First-principles data

BiMgKH6 (space group P3m1, trigonal); DFT (PBEsol); bulk modulus: 11 GPa
GaIn3Se2S2 (space group P3m1, trigonal); PET-OMat-S+D3(BJ) (machine-learned potential); bulk modulus: 29 GPa
tin monosulfide (SnS) (space group P6_3/mmc, hexagonal); rVV10; bulk modulus: 52 GPa [experiment: SnS (gamma): bulk modulus = 86 GPa]
AlGa2InO6 (space group R3, rhombohedral); MACE-MPA-0 (machine-learned potential); bulk modulus: 184 GPa
NbTaCrC3 (space group P3m1, trigonal); MACE-MPA-0 (machine-learned potential); bulk modulus: 308 GPa
bcc niobium; DFT-LDA; bulk modulus: 196 GPa [experiment: bulk modulus = 169 GPa (bcc)]
MnFeNiAl (space group F-43m); DFT (PBEsol); bulk modulus: 204 GPa
AuInSn (space group F-43m); PET-OMat-S (machine-learned potential); bulk modulus: 51 GPa
Al5In3Sb8 (space group P3m1, trigonal); PET-MAD-S 1.6 (machine-learned potential); bulk modulus: 48 GPa
zinc-blende gallium arsenide; DFT-LDA; bulk modulus: 76 GPa [experiment: bulk modulus = 75 GPa (cubic)]
Zn2CuO3 (space group P3m1, trigonal); MACE-MPA-0 (machine-learned potential); bulk modulus: 123 GPa
W3MoSe7Te (space group P3m1); GFN1-xTB (tight binding); bulk modulus: 56 GPa
PbZnMg10 (space group P-62m, hexagonal); PET-OMat-S (machine-learned potential); bulk modulus: 34 GPa
rutile (titanium dioxide); PET-MAD-S 1.6 (machine-learned potential); bulk modulus: 217 GPa [experiment: bulk modulus = 210 GPa (rutile, 298 K)]
Pd3Co3Fe2 (space group Fmmm, orthorhombic); MACE-MPA-0 (machine-learned potential); bulk modulus: 173 GPa
Ga3NAs2 (space group P3m1, trigonal); MACE-MPA-0 (machine-learned potential); bulk modulus: 71 GPa
Cd2SeTe (space group R3m, rhombohedral); DFT (PBEsol); bulk modulus: 46 GPa
rock-salt lanthanum monotelluride (space group Fm-3m, cubic); DFT (PBE); bulk modulus: 55 GPa [experiment: bulk modulus = 60.6 GPa]
VTi2WSi4 (space group Pmm2, orthorhombic); SevenNet-l3i5 (machine-learned potential) (remark: doubtful: it relaxed to a cell whose proportions differ from the given one's by over 8%); bulk modulus: 179 GPa
Hf2Si4C3Ge3 (space group P3m1); PET-OMAD-S (machine-learned potential); bulk modulus: 109 GPa
Pd3Y (space group Pm-3m, cubic), on the lattice of YAl3; r2SCAN meta-GGA; bulk modulus: 80 GPa
Ni2PdRuGe4 (space group Pm, monoclinic); MACE-MPA-0 (machine-learned potential); bulk modulus: 127 GPa
Ni2PtFe3 (space group P4/mmm, tetragonal); PET-OMat-S (machine-learned potential); bulk modulus: 172 GPa
tetragonal zirconia; r2SCAN meta-GGA; bulk modulus: 190 GPa [experiment: ZrO2 (phase not stated): bulk modulus = 212 GPa]
Sn7Si3 (space group R3m); GFN1-xTB (tight binding); bulk modulus: 61 GPa
Li3BIn (space group Pm-3m, cubic), on the lattice of Sc3BIn; MACE-MPA-0 (machine-learned potential); bulk modulus: 11 GPa
Ni3PtMn3Fe (space group P-4m2, tetragonal); PET-OMat-S (machine-learned potential); bulk modulus: 108 GPa
SiGe (space group Cm, monoclinic); PET-OMAD-S (machine-learned potential); bulk modulus: 76 GPa
Al5Rh4Ir (space group P4/m, tetragonal); PET-OMat-S (machine-learned potential); bulk modulus: 196 GPa
MoGa2O6 (space group P4_2/mnm, tetragonal); CHGNet 0.3.0 (machine-learned potential); bulk modulus: 146 GPa
Cd2SnGeO6 (space group R3); SevenNet-0 (machine-learned potential); bulk modulus: 136 GPa
FeNiNaAs2 (space group I-4m2, tetragonal); PET-OMat-S (machine-learned potential); bulk modulus: 49 GPa